First-principles data

Q: What does GGA-PBEsol give for Zr₂PdZn (P4/mmm, tetragonal) (remark: without LO-TO splitting)?
A: The highest zone-center phonon frequency is 206 cm⁻¹.

Task: estimate the GGA-PBE result for a neutral O vacancy in Hf2CO (R-3m) (28-atom cell).
Answer: density of states within about 0.4 eV of the Fermi level 0.287 states/eV per atom

Q: What does MACE-MPA-0 (machine-learned potential) give for Ti₄Al₂CN (P3̄m1, trigonal)?
A: The volume is 13.5 Å³ per atom.

Q: What does GGA-PBEsol give for body-centered cubic vanadium?
A: The density of states within about 0.2 eV of the Fermi level is 1.776 states/eV per atom and the mean Fermi velocity is 3.939 10⁵ m/s.

Q: What does SevenNet-l3i5 (machine-learned potential) give for ordered Si₀.₅Sn₀.₅ (Amm2, orthorhombic)?
A: The volume is 27.8 Å³ per atom.

Q: What does GGA-PBE give for Cd substituting for In in InAlPSb (P3m1) (1 in 9)?
A: The density of states within about 0.4 eV of the Fermi level is 0.132 states/eV per atom.

Task: estimate the RPBE result for a (101̄0) thin film of cadmium selenide (thickness ≈ 15 Å, Te substituted for the outermost Se).
Answer: ionization potential 4.98 eV

Task: estimate the SevenNet-0 (machine-learned potential) result for Ti4CN3 (C2/m) (remark: without LO-TO splitting).
Answer: highest zone-center phonon frequency 617 cm⁻¹

Task: estimate the GFN1-xTB (tight binding) result for neutral antisite Sn on the Si sublattice (SnSi) (site 3 of 4) in SnSi₄C₃Ge₂ (Cm, monoclinic) (30-atom supercell).
Answer: density of states within about 0.4 eV of the Fermi level 0.157 states/eV per atom

Task: estimate the r²SCAN+D3(BJ) result for a substitutional Sb impurity at the Zr site (SbZr) in ordered Hf₀.₅Zr₀.₅O₂ (C2/m, monoclinic) (16.7% Sb doping).
Answer: net spin moment of the cell 1 μB and largest spin moment on one atom 0.158 μB

Q: What does r²SCAN give for a neutral vacancy on the C sublattice (VC) in calcite-type manganese carbonate (40-atom supercell, elemental reference states)?
A: The formation energy is 5.13 eV.

Task: estimate the MACE-MPA-0 (machine-learned potential) result for Sn₂GeSTe₂ (P3m1, trigonal).
Answer: elastic constant C44 10.43 GPa, Poisson's ratio (Hill average) 0.313, longitudinal speed of sound in a polycrystal 2.614 km/s, transverse speed of sound in a polycrystal 1.365 km/s and elastic Debye temperature 147.5 K

Q: What does TPSS give for Pd₃AgCu₂Sn₂ (Pm, monoclinic)?
A: The volume is 15.8 Å³ per atom.

Q: What does GGA-PBEsol give for wurtzite InN (P63mc)?
A: The lattice constant a is 3.537 Å, the lattice constant c is 5.714 Å, the density is 6.911 g/cm³, the mean distance to the nearest neighbour is 2.156 Å and the shortest distance between two atoms is 2.156 Å.
In experiments on InN (P63mc), a = 3.54, c = 5.7 Å and the density is 6.88 g/cm³ (hexagonal, 298 K).

Task: estimate the GGA-PBE result for In4PAs3 (Pmm2).
Answer: formation energy -0.23 eV per atom

Task: estimate the HSE06@PBE result for ordered PbS₀.₅Se₀.₅(112̄0) (R3̄m, rhombohedral) (t_film = 8.5 Å).
Answer: ionization potential 5.00 eV

Task: estimate the GGA-PBE result for Cu3Au-type MnPt₃.
Answer: density of states within about 0.4 eV of the Fermi level 0.818 states/eV per atom, spin polarisation near the Fermi level 29.16 % and largest spin moment on one atom 3.811 μB
Measurements on it find an ordered moment of 3.6 μB (for Mn, 77 K, neutron diffraction with magnetization).

Task: estimate the GGA-PBEsol result for HfZr₂N₃(110) (I4/mmm, tetragonal) (t_film = 4.5 Å).
Answer: surface energy 1.68 J/m²

Task: estimate the r²SCAN result for the (11-20) surface of Cd2ZnS2Se (P3m1) (8.3 Å film) (remark: doubtful: it includes the strain energy of another functional's geometry).
Answer: surface energy 0.42 J/m²

Q: What does RPBE give for the (11-20) surface of TiSiC2 (P3m1) (8.1 Å film)?
A: The computed smallest direct gap is 1.012 eV.

Q: What does MACE-MPA-0 (machine-learned potential) give for Fe₃Ni₂ (R3̄m, rhombohedral)?
A: The lowest optical phonon at the zone centre (negative if imaginary) is 159.7 cm⁻¹.

Q: What does PET-MAD-S 1.6 (machine-learned potential) give for Si₄Ge₂CSn (P3m1, trigonal)?
A: The bulk modulus is 84 GPa.

Task: estimate the GGA-PBEsol result for C40 tungsten disilicide(0001) (t_film = 11.1 Å) (remark: doubtful: it includes the strain energy of another functional's geometry).
Answer: surface energy 2.19 J/m²

Q: What does r²SCAN give for SnSi₂Ge₃N₈ (Pm, monoclinic)?
A: The volume is 12.3 Å³ per atom.

Task: estimate the r²SCAN result for ZrTaIr₂Si₂(100) (Pmn2₁, orthorhombic) (t_film = 5.8 Å).
Answer: work function 4.59 eV

Task: estimate the GGA-PBEsol result for alpha-germanium(001) (hydrogen-terminated film, 4.3 Å thick) (remark: doubtful: it includes the strain energy of another functional's geometry).
Answer: surface energy relative to the bulk and H2 molecules 0.352 J/m²

Task: estimate the GGA-PBEsol result for neutral antisite Al on the Cu sublattice (AlCu) in 2H-copper aluminum oxide (32-atom supercell).
Answer: mean outward shift of the defect site's first shell of neighbours 0.026 Å and largest shift of a host atom 0.026 Å

Q: What does DFT-LDA give for BiSb₃S₂Te₄(010) (Cm, monoclinic) (t_film = 6.3 Å) (remark: doubtful: the cells may differ in a second way, such as a distortion that only some of them made, so their differences needn't come from the stated change)?
A: The work function is 4.63 eV.

Q: What does PBE0@PBE give for HfZrSiGeO₈ (I4̄m2, tetragonal)?
A: The computed band gap is 7.43 eV.

Q: What does GGA-PBE give for Zr₃TeS₂ (R32, rhombohedral) (remark: doubtful: differences from other cells or methods may come from unequal k-meshes, smearings or other settings)?
A: The bulk modulus is 116 GPa.

Task: estimate the GGA-PBEsol result for PbSn₂O₃(010) (P2₁/m, monoclinic) (t_film = 3.9 Å).
Answer: surface energy 0.45 J/m²

Q: What does r²SCAN+SOC give for a neutral vacancy on the N sublattice (VN) (next to 1 Hf, 3 Nb and 2 Ta) in HfTaNb₄N₆ (Pm, monoclinic) (24-atom supercell)?
A: The density of states within about 0.4 eV of the Fermi level is 0.284 states/eV per atom.